Computed values

Compound; Symmetry; Method; Remark; Volume [Å³/atom]; measured
Fe2PtCoNi5; Cm; EAM (force field); -; 11.2; -
hexagonal Hf3Au2CuAl3; P-62m; PBEsol; -; 17.3; -
monoclinic Ca2AuP; Cm; r²SCAN+rVV10; -; 26.5; -
hexagonal Ti3Pd3SiGe2; P-62m; mBEEF; -; 14.9; -
Sr6TiMnSn2O14; Amm2; r2SCAN; -; 13.4; -
monoclinic TaTiSi3C5; Cm; r2SCAN; -; 11.6; -
rhombohedral BaSrBiAt; R3m; r2SCAN; -; 45.8; -
triclinic Ga2TeSe2; P1; r2SCAN; -; 27.6; Ga2TeSe2 (I41md): volume = 28.26 Å³/atom (diffraction)
tetragonal BaRh4Sn6; I-42m; r2SCAN; -; 22.1; -
tetragonal YCo2Si2; I4/mmm; PBEsol; -; 14.2; -
VAlO3; P21/m; r2SCAN; not the ground state; 10.8; -
triclinic Y6CoBr10; P-1; PBEsol; -; 30.1; -
monoclinic BaZrAs2O8; C2/m; MACE-MPA-0 (machine-learned potential); -; 17.0; -
orthorhombic Li2BeSi; Imm2; SevenNet-l3i5 (machine-learned potential); -; 11.9; -
orthorhombic Ca4Co3NiO4; Fmmm; MACE-MPA-0 (machine-learned potential); -; 15.8; -
tetragonal Ba2ScSnO6; P4/mmm; HSE06; -; 14.3; -
ecandrewsite (ZnTiO3); -; PBEsol; -; 10.2; -
orthorhombic HfTa2TiSi2; Pmc2_1; r2SCAN; -; 16.4; -
tetragonal CaPd2In7; I4/mmm; r2SCAN; -; 23.2; -
orthorhombic Ta2Ru2GaAl; Amm2; PBEsol; doubtful: it relaxed to a cell whose proportions differ from the given one's by over 8%; 14.9; -
tetragonal Sc4HfN4; I4/m; PBEsol; -; 12.6; -
rhombohedral MgIn2SnO6; R3; MACE-MPA-0 (machine-learned potential); -; 12.3; -
tetragonal ZrV2B2; I4/mmm; PET-OMat-S (machine-learned potential); -; 11.7; -
monoclinic ScGe2; P2_1/m; HSE06; -; 18.3; -
orthorhombic Zn3HgSe2Te2; Amm2; PBEsol; -; 26.7; -
Zr2MoW3O16; P1; r2SCAN; -; 13.0; -
tetragonal ScRh2Si2; I4/mmm; LDA; -; 14.9; -
tetragonal BaPd2GeAs; I4/mmm; r2SCAN; -; 21.1; -
tetragonal SnTiO3; -; PBEsol; -; 12.9; -
tetragonal Mn2PtAl3; P4/mmm; PBEsol; -; 12.8; -
orthorhombic K2Ni3Se4; Fddd; PET-OMat-S (machine-learned potential); -; 24.0; -
orthorhombic MgCo2P2; Fmmm; r2SCAN; -; 12.5; -